Formula; Symmetry; System; Method; Remark; Average volume per atom [A^3/atom]; experimental value
L12 YAl3; Pm-3m; -; r2SCAN; -; 19.1; -
TaNb2C3; Immm; -; PBE; -; 11.3; -
PbSi2Ge3; Cm; under biaxial strain of +2.25% in the (100) plane; MACE-MPA-0 (machine-learned potential); -; 25.1; -
ordered TiGe0.5Si1.5; P2/c; under biaxial strain of +3% in the (001) plane; PET-OMAD-S (machine-learned potential); -; 14.9; -
Pb2ScNbO6; Pmm2; -; PBE; -; 14.4; -
GaBAsBi; R3m; -; LDA; -; 20.4; -
CdInTeSe; P4/mmm; +4.5% uniaxial deformation along [110]; CHGNet 0.3.0 (machine-learned potential); -; 28.3; -
Ta2Nb4O15; Cm; -; SevenNet-l3i5 (machine-learned potential); -; 13.4; -
Mo2Co2NiSi4; P3m1; under biaxial strain of -1.5% in the (0001) plane; PBEsol; -; 13.2; -
VTaO4; P-4m2; -; PET-OMat-S (machine-learned potential); -; 10.3; -
cubic trisilicon tetranitride; -; -; CHGNet 0.3.0 (machine-learned potential); -; 8.4; Si3N4 (P63/m): volume = 10.40 Å³/atom (295 K, diffraction)
InAlPBi; Pmm2; -; MACE-MPA-0 (machine-learned potential); doubtful: it relaxed to a cell whose proportions differ from the given one's by over 8%; 29.0; -
PtNi3Si4; Pmc21; -3% biaxial strain in the (001) plane; PBE; -; 12.6; -
B1 magnesium selenide; -; -; PBEsol; -; 20.2; -
Zr3Co8Al; R3m; -1.2% uniaxial deformation along [0001]; PBE; -; 13.3; -
EuSrHfZrO6; F-43m; at p = 2 GPa; r2SCAN; -; 13.9; -
SiO2 (silicon dioxide); C2/c; -; rigid-ion Morse (force field); doubtful: it relaxed to a cell whose proportions differ from the given one's by over 8%; 13.3; volume = 17.22 Å³/atom (diffraction)
wurtzite cadmium(II) selenide; P63mc; -; LDA; -; 27.5; volume = 28.05 Å³/atom (diffraction)
NbPt2Si3; Pmc21; -; PET-OMat-S (machine-learned potential); -; 15.6; -
ScRuAl2O6; R3; -; PET-OMat-S (machine-learned potential); -; 10.0; -
TiNiCuAl; P4mm; -; PBEsol; -; 12.9; -
HfZrTiN3; Imm2; under biaxial strain of +0.75% in the (001) plane; PBEsol; -; 11.0; -
hcp magnesium metal; -; -; PBE; -; 22.9; volume = 23.79 Å³/atom (diffraction)
hcp Fe; P63/mmc; +1.5% biaxial strain in the (0001) plane; optB88-vdW; -; 10.4; unstrained Fe (Im-3m): volume = 11.76 Å³/atom (298 K, diffraction)